{"compound": "Ag₃AsI₆", "space_group": "#12", "method": "r2SCAN+rVV10", "computed electronic band gap [eV]": 1.27}
{"compound": "As₃Ni₂Sc₃", "space_group": "#44", "method": "DFT-HSE06", "computed electronic band gap [eV]": 0.00}
{"compound": "cubic F₂Hg", "method": "DFT-HSE06", "computed electronic band gap [eV]": 2.90}
{"compound": "Cs₃H₃S", "space_group": "#25", "method": "DFT-HSE06", "computed electronic band gap [eV]": 3.77}
{"compound": "Na2BaPb", "space_group": "Pmmn", "method": "DFT-HSE06", "computed electronic band gap [eV]": 0.00}
{"compound": "AgBiK₂", "space_group": "#63", "method": "DFT-HSE06", "computed electronic band gap [eV]": 1.37}
{"compound": "Er₃NiSi₃", "space_group": "#12", "method": "DFT-r2SCAN", "remark": "4f levels left out", "computed electronic band gap [eV]": 0.00}
{"compound": "NaIO2F2", "space_group": "Cmcm", "method": "DFT-r2SCAN", "computed electronic band gap [eV]": 4.98}
{"compound": "Sr3SiI2", "space_group": "Immm", "method": "DFT-HSE06", "computed electronic band gap [eV]": 0.49}
{"compound": "β-ClNZr", "method": "vdW-DF-cx", "computed electronic band gap [eV]": 1.76, "experiment": "band gap 3.0 eV"}
{"compound": "InS", "space_group": "#61", "method": "r2SCAN+rVV10", "computed electronic band gap [eV]": 1.93, "experiment": "InS (orthorhombic, Pnnm): band gap 2.11 eV (single crystal, 10 K, optical absorption)"}
{"compound": "F₅GaSc₂Se₂", "space_group": "#119", "method": "DFT-HSE06", "computed electronic band gap [eV]": 2.30}
{"compound": "K₂O₆TiU", "space_group": "#225", "method": "DFT-HSE06", "computed electronic band gap [eV]": 3.54}
{"compound": "AlH₄Th₂", "space_group": "#140", "method": "r2SCAN+rVV10", "computed electronic band gap [eV]": 0.00}
{"compound": "RbSbS2", "space_group": "P-1", "method": "DFT-HSE06", "computed electronic band gap [eV]": 2.73}
{"compound": "B₄Fe₃Ni₂", "space_group": "#71", "method": "DFT-r2SCAN", "computed electronic band gap [eV]": 0.00}
{"compound": "Sr2NBr", "space_group": "R-3m", "method": "DFT-HSE06", "computed electronic band gap [eV]": 2.89}
{"compound": "InS₃Sb", "space_group": "#62", "method": "HSE06+D3", "computed electronic band gap [eV]": 2.04}
{"compound": "KLa2CuTeS3", "space_group": "Cmcm", "method": "DFT-HSE06", "computed electronic band gap [eV]": 2.30}
{"compound": "AsGa₂H₃P₂SeZn", "space_group": "#36", "method": "DD-r2SCANH with spin-orbit coupling", "computed electronic band gap [eV]": 2.72}
{"compound": "LiNaTl", "space_group": "#164", "method": "DFT-r2SCAN", "computed electronic band gap [eV]": 0.00}
{"compound": "TlSnF3", "space_group": "Amm2", "method": "DFT-HSE06", "computed electronic band gap [eV]": 3.14}
{"compound": "Na2CdBi", "space_group": "Fm-3m", "method": "DFT-r2SCAN", "computed electronic band gap [eV]": 0.00}
{"compound": "AlBaI₇Mg", "space_group": "#1", "method": "DFT-HSE06", "computed electronic band gap [eV]": 3.84}
{"compound": "InLi₂Mg₂", "space_group": "#87", "method": "DFT-r2SCAN", "computed electronic band gap [eV]": 0.00}
{"compound": "C₃N₆Y₂", "space_group": "#12", "method": "DFT-r2SCAN", "computed electronic band gap [eV]": 2.78}
{"compound": "BiCdO2I", "space_group": "P21/m", "method": "DFT-HSE06", "computed electronic band gap [eV]": 3.02, "experiment": "BiCdO2I (alloy, I4/mmm): band gap 2.52 eV (nanostructure, optical absorption edge)"}
{"compound": "CsORb", "space_group": "#216", "method": "DFT-HSE06", "computed electronic band gap [eV]": 2.83}
{"compound": "Cl₂NbS₂Ta", "space_group": "#6", "method": "vdW-DF-cx", "computed electronic band gap [eV]": 0.81}
{"compound": "LiPd₂Zn", "space_group": "#225", "method": "DFT-PBEsol", "computed electronic band gap [eV]": 0.00}
{"compound": "α-HC(NH₂)₂SnI₃", "space_group": "#38", "method": "DFT-HSE06", "computed electronic band gap [eV]": 1.24}
{"compound": "F₃H₂NZn₂", "space_group": "#5", "method": "DD-r2SCANH with spin-orbit coupling", "computed electronic band gap [eV]": 6.91}